DFT results

| compound | symmetry | functional | result | expt. |
|---|---|---|---|---|
| CdSiN₂ | No. 26 | HSE | computed lowest direct bandgap 2.48 eV; ρ_calc 5.93 g/cc | - |
| AuSbBr₄ | No. 5 | HSE | computed lowest direct bandgap 2.94 eV | - |
| wurtzite ZnS | No. 186 | HSE | computed lowest direct bandgap 3.50 eV | band gap = 3.91 eV (2H, 2 K, gap at Gamma) |
| SO₃ | No. 14 | HSE | computed lowest direct bandgap 7.59 eV | - |
| LiICl₄ | No. 85 | HSE | computed lowest direct bandgap 3.56 eV | - |
| Nb₂MgO₄ | No. 51 | r²SCAN | computed lowest direct bandgap 1.57 eV | - |
| WO2Br2 | Fmm2 | HSE | computed lowest direct bandgap 2.08 eV | - |
| AgKC₂ | No. 123 | HSE | computed lowest direct bandgap 3.58 eV | - |
| AlYCO | No. 166 | r2SCAN+rVV10 | computed lowest direct bandgap 1.41 eV | - |
| MoCdTeO₆ | No. 113 | r2SCAN+D4 | computed lowest direct bandgap 3.60 eV | band gap = 3.59 eV (tetragonal) |
| K₃Ta₃O₁₂B₂ | No. 189 | HSE | computed lowest direct bandgap 4.41 eV | optical gap = 4.2 eV (at an unstated temperature) |
| HfCdF₆ | No. 225 | HSE | computed lowest direct bandgap 8.35 eV; ρ_calc 4.43 g/cc | - |
| Cs4OCl2 | I4/mmm | HSE | computed lowest direct bandgap 1.71 eV | - |
| SnLaSbO₆ | No. 146 | HSE | computed lowest direct bandgap 3.27 eV; ρ_calc 6.46 g/cc; formation energy ΔE_cp relative to the most competing phases 187 meV/atom | - |
| BaCO₃ | No. 186 | HSE | computed lowest direct bandgap 6.34 eV | - |
| ZnCs₂SiTe₄ | No. 121 | HSE | computed lowest direct bandgap 2.31 eV | - |
| SnS | No. 1 | r²SCAN | computed lowest direct bandgap 1.54 eV | SnS (orthorhombic, Pnma): smallest direct gap = 1.3 eV |
| Cs₂SiSb₂ | No. 72 | r²SCAN | computed lowest direct bandgap 1.30 eV | - |
| K₂TeCl₄ | No. 139 | HSE | computed lowest direct bandgap 3.13 eV | - |
| Ta₄Sr₅O₁₅ | No. 165 | HSE | computed lowest direct bandgap 4.95 eV | Ta4Sr5O15 (hexagonal, P-3m1): band gap = 4.75 eV (powder) |
| InSiTe₃ | No. 148 | HSE | computed lowest direct bandgap 1.29 eV | - |
| AlLuF₆ | No. 132 | HSE | computed lowest direct bandgap 9.72 eV | - |
| ScTaO4 | I-4m2 | HSE | computed lowest direct bandgap 4.56 eV | - |
| PoBr₂ | No. 14 | HSE | computed lowest direct bandgap 1.40 eV | - |
| TiTl₄S₄ | No. 2 | r2SCAN+rVV10 | computed lowest direct bandgap 2.34 eV | - |
| SnClF | No. 62 | HSE | computed lowest direct bandgap 4.14 eV | - |
| Ba3ReN4I | I4/mcm | r²SCAN | computed lowest direct bandgap 2.48 eV | - |
| SnBeO₃ | No. 167 | HSE | computed lowest direct bandgap 4.53 eV; ρ_calc 5.82 g/cc; formation energy ΔE_cp relative to the most competing phases 95 meV/atom | - |
| Cs₂GeCl₄ | No. 63 | HSE | computed lowest direct bandgap 2.79 eV | - |
| SiNCl | No. 59 | HSE | computed lowest direct bandgap 4.20 eV | - |
| IrCuO₂ | No. 166 | HSE | computed lowest direct bandgap 2.98 eV | - |
| Al₂CaH₂ | No. 191 | r²SCAN | computed lowest direct bandgap 0.35 eV | - |